1. Mo2P4TaV (space group Pmm2): DFT-r2SCAN V/N 14.5 Å^3/atom
2. KLiH2S2 (space group P-4m2), at 8 GPa: HSE06@PBE calculated direct band gap 3.764 eV
3. MgNiZn (space group Imma), -0.75% uniaxial strain along [100]: DFT-PBEsol unit-cell edge length a 4.876 Å, b-axis lattice constant 5.070 Å, lattice parameter c 6.792 Å, density ρ 5.870 g/cm3, nearest-neighbor distance averaged over all atoms 2.559 Å, minimum distance from Zn to its nearest neighbors 2.438 Å
4. HfN2Zr (space group Pmmn): DFT (LDA) electronic DOS in a window of about ±0.4 eV centered on the Fermi energy 0.255 states/eV per atom
5. MoO4Sn (space group Cmmm), +0.5% biaxial strain in the (001) plane: DFT-PBE electronic DOS in a window of about ±0.2 eV centered on the Fermi energy 0.315 states/eV per atom, spin polarization ratio near the Fermi energy 87.48 %, max. atomic spin moment ms 1.679 μB, strain-induced change in total energy 0.398 meV atom⁻¹, avg. in-plane stress (+ = tension) 1.429 GPa
6. PtTe2 (platinum ditelluride), two-dimensional crystal: DFT-PBE electron affinity χ 3.95 eV
7. CoI2 (cobalt(II) iodide) (space group C2/m): DFT-HSE06 (remark: doubtful: the cell's symmetry or starting geometry may have kept it from a lower structure) net spin moment 0.00 μB/atom
8. Li2O6PTa (space group P4/m), at 4 GPa: HSE06@PBE calculated direct band gap 4.741 eV
9. AsCd3P (space group Cmme): DFT-PBE E_form 0.10 eV/atom
10. B2 AgSc: DFT (LDA) V/N 18.5 Å^3/atom; vs measured: volume 19.86 Å³/atom (diffraction)
11. Ir2Si (space group P63/mmc), at 10 GPa: DFT-r2SCAN lowest optical-branch frequency at the BZ center (negative for an imaginary mode) -150.1 1/cm
12. Mo4SSeTe6 (space group P3m1), -0.8% biaxial strain in the (0001) plane: r²SCAN+rVV10 strain-induced change in total energy 1.806 meV atom⁻¹, avg. in-plane stress (+ = tension) -1.421 GPa